First-principles data

At the r2SCAN+rVV10 level, BrCoO [Pmmn, no. 59] shows a G_Hill of 37.26 GPa, a Young's modulus (Voigt–Reuss–Hill average) of 92.02 GPa and an isotropic Poisson ratio (VRH) of 0.235.
According to DFT-HSE06, Li₄MnPd₅ [P4/mmm, no. 123] (remark: not the ground state) has a V/N of 13.7 Å³/atom.
At the DFT (LDA) level, Bi₂FeO₆Ru [P4/mmm, no. 123] shows a net magnetic moment μ of 0.52 μ_B/atom.
At the SevenNet-0 (machine-learned potential) level, O₄Pb₂Si [Pnma, no. 62] (under 7.5 GPa) shows a V/N of 14.1 Å³/atom. As measured, O4Pb2Si (C2) at ambient pressure has a volume of 16.01 Å³/atom (diffraction).
At the DFT-r2SCAN level, MgMo5Te8 [F-43m] shows a V/N of 26.8 Å³/atom.
At the DFT-PBEsol level, BCuHgSe₄Zn [I4̄, no. 82] (+1% uniaxial deformation along [100]) (remark: doubtful: the gap is so narrow that the bands may be inverted) shows a hole effective mass mh* harmonically averaged over directions of 0.186 m_0.
At the DFT-r2SCAN level, Cu₂MgTe₄Ti [I4̄, no. 82] shows a ΔEf of -0.51 eV per atom.
At the WC level, CuF₆Pb [P3̄, no. 147] (remark: doubtful) shows a net magnetic moment μ of 0.05 μ_B/atom.
At the DFT (LDA) level, BiF₆NS₂ [Cmmm, no. 65] (remark: doubtful: it relaxed to a cell whose proportions differ from the given one's by over 8%) shows a hole effective mass mh* harmonically averaged over directions of 0.891 m_0.
At the rev-vdW-DF2 level, W3VSe8 [P-6m2] (+1.6% biaxial strain in the (10-10) plane, other dimensions held) shows a N(E) within ~0.4 eV of EF of 0.198 states/eV per atom, an electron spin polarization in an energy window around EF of -14.23 %, a largest local spin magnetic moment μ_spin of 0.862 Bohr magnetons, a total energy per atom referenced to zero strain of 3.637 meV per atom and an avg. in-plane stress (+ = tension) of 1.776 GPa.
According to rVV10, As₇BiS₁₂ [Pm, no. 6] (biaxially strained by +1.6% in the (010) plane) has a V/N of 23.8 Å³/atom.
At the r2SCAN+D3(BJ) level, C10H5ClO3 [P-1] shows a me* of 6.61 m_0.
At the HSE06+D3(BJ) level, C28H24N2O4S4 [P-1] (at 2 GPa) shows a calculated electronic band gap of 1.47 eV.
At the DFT (LDA) level, C₄H₃Cl₂NS [P2₁/c, no. 14] shows a hole effective mass mh* harmonically averaged over directions of 2.638 m_0.
According to DFT-HSE06, AlIrY [P6̄2m, no. 189] has a N(E) within ~0.2 eV of EF of 0.565 states/eV per atom.
At the DFT-PBEsol level, GeHf₂O₈Si [Pmma, no. 51] (remark: doubtful: two programs disagree under PBEsol) shows a calculated electronic band gap of 1.67 eV.